Simulation summary

NiAs-type chromium(II) telluride, uniaxial strain ε = +2% along [11-20] / r2SCAN meta-GGA / a 4.114 Å / lattice constant c 6.414 Å / density 6.249 g cm⁻³ / average nearest-neighbor distance 2.855 Å / shortest Te–neighbor distance in the first coordination shell 2.855 Å / maximum distance from Te to its first-shell neighbors 2.894 Å [expt.: unstrained CrTe (P63/mmc): a = 3.97, c = 6.19 Å (295 K, X-ray diffraction)]
monoclinic LiAsP₃O₁₀H [No. 5] / DFT (PBEsol) / hole effective mass mh* harmonically averaged over directions 1.240 mₑ
trigonal VMo₃STe₇ [No. 156] / DFT-LDA (remark: doubtful: it includes the strain energy of another functional's geometry) / ΔHf -0.4 eV atom⁻¹
Sr2BiTaO6 [Pmm2] / DFT (PBEsol) / a 3.969 Å / lattice constant b 7.798 Å / lattice constant c 5.382 Å / density 6.591 g cm⁻³ / average nearest-neighbor distance 2.089 Å / shortest Sr–neighbor distance in the first coordination shell 2.372 Å
rhombohedral Li₂BiSbO₆ [No. 146], (0001) in-plane biaxial strain of +1.6%, no out-of-plane cell relaxation / DFT (PBEsol) / E_strained − E_unstrained 4.665 meV/atom / average in-plane stress (σxx + σyy)/2 (tensile > 0) 4.270 GPa
tetragonal LaNaTa₂O₇ [No. 119] / r2SCAN meta-GGA / volume per atom 15 Å^3/atom
fcc gold / DFT (PBEsol) / near-Fermi-level density of states (DOS, window half-width ≈ 0.2 eV) 0.283 states/eV per atom / avg. Fermi velocity vF 13.39 10⁵ m/s / Voigt–Reuss–Hill shear modulus 24.75 GPa / modulus of elasticity (Hill average) 70.94 GPa / elastic modulus C11 194.6 GPa / elastic modulus C12 167.2 GPa [expt.: shear modulus 27 GPa, Young's modulus 81 GPa (fcc), C11 186 GPa (single crystal, 298 K, adiabatic), C12 169.7 GPa (single crystal, 0 K)]
orthorhombic PbGeZrTiO₆ [No. 25] / DFT (PBE) / electron effective mass 0.41 mₑ